Simulation summary

La4Se3O7 (space group P-1) was studied in a learned potential, on a structure that the potential relaxed and DFT didn't, where its equilibrium volume V0 from ML force field relaxation only (no DFT relaxation) equals 18.06 A^3/atom, its energy of formation ΔEf from a machine-learned interatomic potential at the geometry optimized with that potential rather than DFT equals -2.830 eV per atom and its MLP-predicted formation energy with respect to competing phases for a structure relaxed by the MLP only, without DFT equals 43 meV atom⁻¹. Ba3IrB (space group P4/nmm) was studied in a learned potential, on a structure that the potential relaxed and DFT didn't, where its equilibrium volume V0 from ML force field relaxation only (no DFT relaxation) equals 36.90 A^3/atom, its energy of formation ΔEf from a machine-learned interatomic potential at the geometry optimized with that potential rather than DFT equals -0.187 eV per atom and its MLP-predicted formation energy with respect to competing phases for a structure relaxed by the MLP only, without DFT equals 66 meV atom⁻¹. Within a learned potential, on a structure that the potential relaxed and DFT didn't, Ba3GaN3 (space group Pnma) is found to have an equilibrium volume V0 from ML force field relaxation only (no DFT relaxation) of 21.28 A^3/atom, an energy of formation ΔEf from a machine-learned interatomic potential at the geometry optimized with that potential rather than DFT of -0.601 eV per atom and a MLP-predicted formation energy with respect to competing phases for a structure relaxed by the MLP only, without DFT of 46 meV atom⁻¹. Within a learned potential, on a structure that the potential relaxed and DFT didn't, CaSi (calcium monosilicide) (space group P2_1/c) is found to have an equilibrium volume V0 from ML force field relaxation only (no DFT relaxation) of 23.39 A^3/atom, an energy of formation ΔEf from a machine-learned interatomic potential at the geometry optimized with that potential rather than DFT of -0.460 eV per atom and a MLP-predicted formation energy with respect to competing phases for a structure relaxed by the MLP only, without DFT of 78 meV atom⁻¹. In experiments on CaSi (Cmcm), the volume is 24.22 Å³/atom (diffraction) and the formation enthalpy is -99.2 kJ/mol (give or take 0.023, at 298 K, from vapour pressures by Knudsen effusion). Within a learned potential, on a structure that the potential relaxed and DFT didn't, Li2Ni2H3 (space group Cmmm) is found to have an equilibrium volume V0 from ML force field relaxation only (no DFT relaxation) of 7.15 A^3/atom, an energy of formation ΔEf from a machine-learned interatomic potential at the geometry optimized with that potential rather than DFT of -0.190 eV per atom and a MLP-predicted formation energy with respect to competing phases for a structure relaxed by the MLP only, without DFT of 100 meV atom⁻¹. Within a learned potential, on a structure that the potential relaxed and DFT didn't, Sc2Ag2O (space group Fd-3m) is found to have an equilibrium volume V0 from ML force field relaxation only (no DFT relaxation) of 18.75 A^3/atom, an energy of formation ΔEf from a machine-learned interatomic potential at the geometry optimized with that potential rather than DFT of -1.178 eV per atom and a MLP-predicted formation energy with respect to competing phases for a structure relaxed by the MLP only, without DFT of 329 meV atom⁻¹. Within a learned potential, on a structure that the potential relaxed and DFT didn't, TiW2Re (space group F-43m) is found to have an equilibrium volume V0 from ML force field relaxation only (no DFT relaxation) of 15.36 A^3/atom, an energy of formation ΔEf from a machine-learned interatomic potential at the geometry optimized with that potential rather than DFT of -0.193 eV per atom and a MLP-predicted formation energy with respect to competing phases for a structure relaxed by the MLP only, without DFT of 35 meV atom⁻¹. Within a learned potential, on a structure that the potential relaxed and DFT didn't, Na4Au2O (space group P4/nmm) is found to have an equilibrium volume V0 from ML force field relaxation only (no DFT relaxation) of 16.79 A^3/atom, an energy of formation ΔEf from a machine-learned interatomic potential at the geometry optimized with that potential rather than DFT of -0.638 eV per atom and a MLP-predicted formation energy with respect to competing phases for a structure relaxed by the MLP only, without DFT of 96 meV atom⁻¹. Within a learned potential, on a structure that the potential relaxed and DFT didn't, TiNbN2 (space group I4_1/amd) is found to have an equilibrium volume V0 from ML force field relaxation only (no DFT relaxation) of 9.99 A^3/atom, an energy of formation ΔEf from a machine-learned interatomic potential at the geometry optimized with that potential rather than DFT of -1.450 eV per atom and a MLP-predicted formation energy with respect to competing phases for a structure relaxed by the MLP only, without DFT of 85 meV atom⁻¹. ZrRuTe (space group Pnma) was studied in a learned potential, on a structure that the potential relaxed and DFT didn't, where its equilibrium volume V0 from ML force field relaxation only (no DFT relaxation) equals 20.37 A^3/atom, its energy of formation ΔEf from a machine-learned interatomic potential at the geometry optimized with that potential rather than DFT equals -0.683 eV per atom and its MLP-predicted formation energy with respect to competing phases for a structure relaxed by the MLP only, without DFT equals 97 meV atom⁻¹. Within a learned potential, on a structure that the potential relaxed and DFT didn't, CaRe2B6 (space group Immm) is found to have an equilibrium volume V0 from ML force field relaxation only (no DFT relaxation) of 9.98 A^3/atom, an energy of formation ΔEf from a machine-learned interatomic potential at the geometry optimized with that potential rather than DFT of -0.293 eV per atom and a MLP-predicted formation energy with respect to competing phases for a structure relaxed by the MLP only, without DFT of 97 meV atom⁻¹. Within a learned potential, on a structure that the potential relaxed and DFT didn't, CsRhTe2 (space group P6_3/mmc) is found to have an equilibrium volume V0 from ML force field relaxation only (no DFT relaxation) of 29.73 A^3/atom, an energy of formation ΔEf from a machine-learned interatomic potential at the geometry optimized with that potential rather than DFT of -0.708 eV per atom and a MLP-predicted formation energy with respect to competing phases for a structure relaxed by the MLP only, without DFT of 34 meV atom⁻¹. Li3MgB6C6 (space group P-31m) was studied in a learned potential, on a structure that the potential relaxed and DFT didn't, where its equilibrium volume V0 from ML force field relaxation only (no DFT relaxation) equals 8.56 A^3/atom, its energy of formation ΔEf from a machine-learned interatomic potential at the geometry optimized with that potential rather than DFT equals -0.276 eV per atom and its MLP-predicted formation energy with respect to competing phases for a structure relaxed by the MLP only, without DFT equals 74 meV atom⁻¹. Re2GaGe2 (space group I4/mmm) was studied in a learned potential, on a structure that the potential relaxed and DFT didn't, where its equilibrium volume V0 from ML force field relaxation only (no DFT relaxation) equals 14.39 A^3/atom, its energy of formation ΔEf from a machine-learned interatomic potential at the geometry optimized with that potential rather than DFT equals 0.093 eV per atom and its MLP-predicted formation energy with respect to competing phases for a structure relaxed by the MLP only, without DFT equals 158 meV atom⁻¹. Within a learned potential, on a structure that the potential relaxed and DFT didn't, Sc3Au3Ge2Si (space group Imm2) is found to have an equilibrium volume V0 from ML force field relaxation only (no DFT relaxation) of 19.52 A^3/atom, an energy of formation ΔEf from a machine-learned interatomic potential at the geometry optimized with that potential rather than DFT of -0.690 eV per atom and a MLP-predicted formation energy with respect to competing phases for a structure relaxed by the MLP only, without DFT of 66 meV atom⁻¹. CaTl2 (space group P6_222) was studied in a learned potential, on a structure that the potential relaxed and DFT didn't, where its equilibrium volume V0 from ML force field relaxation only (no DFT relaxation) equals 28.00 A^3/atom, its energy of formation ΔEf from a machine-learned interatomic potential at the geometry optimized with that potential rather than DFT equals -0.318 eV per atom and its MLP-predicted formation energy with respect to competing phases for a structure relaxed by the MLP only, without DFT equals 64 meV atom⁻¹. Within a learned potential, on a structure that the potential relaxed and DFT didn't, Cs2PdTe2 (space group Pbam) is found to have an equilibrium volume V0 from ML force field relaxation only (no DFT relaxation) of 36.39 A^3/atom, an energy of formation ΔEf from a machine-learned interatomic potential at the geometry optimized with that potential rather than DFT of -0.960 eV per atom and a MLP-predicted formation energy with respect to competing phases for a structure relaxed by the MLP only, without DFT of -29 meV atom⁻¹. Within a learned potential, on a structure that the potential relaxed and DFT didn't, LiZrPtTl (space group F-43m) is found to have an equilibrium volume V0 from ML force field relaxation only (no DFT relaxation) of 17.09 A^3/atom, an energy of formation ΔEf from a machine-learned interatomic potential at the geometry optimized with that potential rather than DFT of -0.648 eV per atom and a MLP-predicted formation energy with respect to competing phases for a structure relaxed by the MLP only, without DFT of 54 meV atom⁻¹. BaBi8O (space group P3m1) was studied in a learned potential, on a structure that the potential relaxed and DFT didn't, where its equilibrium volume V0 from ML force field relaxation only (no DFT relaxation) equals 33.69 A^3/atom, its energy of formation ΔEf from a machine-learned interatomic potential at the geometry optimized with that potential rather than DFT equals -0.469 eV per atom and its MLP-predicted formation energy with respect to competing phases for a structure relaxed by the MLP only, without DFT equals 105 meV atom⁻¹.